Computed values

r²SCAN predicts that the strontium hafnium bismuth antimonide SrHfBi2Sb4 (P4/mmm) ((001) biaxial strain, ε∥ = +3%, ε⊥ = 0) (remark: doubtful) has a Fermi-level density of states of 0.533 states/eV per atom.

HSE06@PBE predicts that KCs3BrICl2 (P4/mmm) has a calculated minimum vertical band gap of 5.128 eV.

r2SCAN+D3(BJ) predicts that GaIn3Se3S (P3m1) ((0001)-plane biaxial strain: -1%) has a total energy per atom referenced to zero strain of 1.705 meV atom⁻¹ and an average in-plane stress (tensile positive) of -1.004 GPa.

GGA-PBEsol predicts that the potassium nickel fluoride K2NiF4 (I4/mmm) ((001)-plane biaxial strain: +2.4%) has a net spin moment of 0.29 μ_B/atom.

GW (G0W0@LDA) gives CuAu-ordered GaP0.5As0.5 (P-4m2) a calculated bandgap energy of 1.73 eV. Experimentally, GaP0.5As0.5 (alloy, F-43m) has a band gap of 2.0 eV (300 K).

PET-OMat-S (machine-learned potential) predicts that Cr2Mo2CN3 (P3m1) ((10-10)-plane biaxial strain: +1%) has a total energy per atom referenced to zero strain of 4.270 meV atom⁻¹ and an average in-plane stress (tensile positive) of 6.985 GPa.

GGA-PBE gives InBTeF4 (F-43m) (remark: doubtful; without LO-TO splitting) a highest Γ-point phonon frequency of 1005 1/cm.

GGA-PBEsol gives westerveldite (FeAs) ((100)-plane biaxial strain: -1.5%) a maximum site-projected spin moment of 0.873 μB, a total energy per atom referenced to zero strain of 5.338 meV atom⁻¹ and an average in-plane stress (tensile positive) of -4.425 GPa. Measurements on unstrained FeAs (MnP type, Pnma) find an ordered moment of 0.51 μB (for Fe, double-helix order).

GGA-PBE gives ZrIr2 (Fd-3m) an average volume per atom of 17.1 Å³ per atom. Experiment gives it a volume of 16.61 Å³/atom (diffraction).

r²SCAN predicts that luberoite (Pt5Se4) has an average volume per atom of 18.8 Å³ per atom. Experiment gives Pt5Se4 (P21/c) a volume of 18.35 Å³/atom (diffraction).

GGA-PBEsol predicts that the lead zirconium hafnium oxide Pb2ZrHfO6 (P4mm) has a crystal density of 9.115 g/cm3, a mean distance to the closest neighbouring atom of 2.134 Å, an a-axis lattice constant of 4.107 Å, a lattice parameter c of 8.425 Å and an average Hf-site bond length (6 nearest neighbors) of 2.077 Å.

SevenNet-l3i5+D3(BJ) (machine-learned potential) predicts that TaNbO5 (I4mm) has an average volume per atom of 19.3 Å³ per atom.